formula & space group & system & method & remark & mean atomic volume [A^3/atom] & observed \\
\hline
CrN2 & P-6m2 & - & WC & - & 7.7 & - \\
SnCu4GeS6 & Cm & - & PET-OMat-S (machine-learned potential) & - & 19.6 & - \\
AlAu & P213 & - & r2SCAN-L & - & 16.8 & - \\
TlCsTeSe4 & Cm & - & LDA & - & 30.2 & - \\
kotulskite (PdTe) & P63/mmc & (10-10)-plane biaxial strain: +2.4% & rMS-RPBEl & - & 21.6 & unstrained PdTe (P63/mmc): volume = 21.17 Å³/atom (diffraction) \\
Ga3Al2N5 & Imm2 & - & PET-OMAD-S (machine-learned potential) & - & 11.0 & - \\
Ga2SbS4 & I4/m & (001)-plane biaxial strain: +2.4% & HSE06 & - & 25.5 & - \\
InCu2BTeSe3 & P1 & - & PBEsol & - & 21.3 & - \\
InGa3BNP4 & Cm & - & PET-OMAD-S (machine-learned potential) & - & 17.1 & - \\
Al2GaInP4 & Amm2 & (001)-plane biaxial strain: +1% & PET-OMAD-S (machine-learned potential) & - & 21.7 & - \\
ZnCo & Pm-3m & - & optPBE-vdW & - & 12.1 & - \\
NiSrF6 & R-3m & under 16 GPa pressure & HSE06 & - & 10.5 & NiSrF6 (R-3m) at ambient pressure: volume = 12.02 Å³/atom (diffraction) \\
AlInCdTe4 & I-4 & - & PET-MAD-S 1.6 (machine-learned potential) & - & 34.9 & - \\
CoTe5 & P2/m & under 1 GPa pressure & HSE06 & doubtful & 27.8 & - \\
HfSrF6 & Fm-3m & starting from the Fm-3m structure & MS0 & - & 21.4 & HfSrF6 (P21/c): volume = 15.94 Å³/atom (293 K, diffraction) \\
alpha-TeO2 & - & - & r2SCAN & - & 15.1 & volume = 14.70 Å³/atom (diffraction) \\